{"compound": "1T-palladium ditelluride", "method": "revPBE", "formation energy [eV per atom]": -0.30, "expt.": "formation enthalpy -75.75 kJ/mol (298.15 K, solution calorimetry)"}
{"compound": "Ru2Si3", "space_group": "Pbcn", "method": "B3LYP", "formation energy [eV per atom]": -0.58}
{"compound": "LiSrBO3", "space_group": "#14", "method": "optB88-vdW", "formation energy [eV per atom]": -2.90}
{"compound": "zinc-blende cadmium selenide", "method": "DFT (LDA)", "formation energy [eV per atom]": -0.55, "expt.": "CdSe (P63mc): formation enthalpy -136.4 kJ/mol, or -0.7068 eV/atom"}
{"compound": "NaSmP2S6", "space_group": "#14", "method": "r²SCANh", "formation energy [eV per atom]": -1.13}
{"compound": "Cu2MnAl Heusler alloy", "space_group": "Fm-3m", "method": "LAK", "formation energy [eV per atom]": -0.21}
{"compound": "Ba2TbNbO6", "space_group": "#87", "method": "BLYP", "formation energy [eV per atom]": -3.22}
{"compound": "D022 TaPd3", "method": "r²SCAN-L", "formation energy [eV per atom]": -0.43, "expt.": "formation enthalpy -144.4 kJ/mol (direct synthesis calorimetry at 1473 K)"}
{"compound": "barium nickel fluoride (BaNiF4)", "space_group": "#36", "method": "B3LYP", "formation energy [eV per atom]": -3.36}
{"compound": "wadeite-type potassium tetrasilicate", "method": "r²SCAN+D4", "formation energy [eV per atom]": -2.90, "expt.": "K2Si4O9 (β): formation enthalpy -4330.4 kJ/mol (298 K)"}
{"compound": "Cd4As2Br3", "space_group": "Pa-3", "method": "optB86b-vdW", "formation energy [eV per atom]": -0.48}
{"compound": "Y2Mo4O15", "space_group": "#14", "method": "B3LYP", "formation energy [eV per atom]": -2.67}
{"compound": "columbite calcium metaniobate", "method": "r²SCAN+D4", "formation energy [eV per atom]": -3.17, "expt.": "formation enthalpy -2675.2 kJ/mol (298 K)"}
{"compound": "triclinic silver dimolybdate", "method": "r²SCAN0", "formation energy [eV per atom]": -1.55}
{"compound": "rutile-type nickel(II) fluoride", "method": "LAK", "formation energy [eV per atom]": -2.58, "expt.": "formation enthalpy -651.4 kJ/mol (298 K)"}
{"compound": "rock-salt lanthanum monoselenide", "method": "AM05", "formation energy [eV per atom]": -2.00, "expt.": "formation enthalpy -398.5 kJ/mol, or -2.0651 eV/atom (298 K)"}